DFT results

SiGe in P6_3/mmc / revTPSS / density of states within about 0.2 eV of the Fermi energy 0.370 states/eV per atom / E − E(P3m1) 239.5 meV atom⁻¹
Li2CdPb in Fm-3m / r²SCAN / volume per atom 19.7 Å^3/atom [experiment: volume = 18.71 Å³/atom (diffraction)]
Fe2Ga in Cmmm, same cell size and shape as Fe2Sn / PBE / magnetic moment per atom 0.00 Bohr magnetons per atom
Hf3Zr3AlSn in R-3 / r²SCAN / volume per atom 21.4 Å^3/atom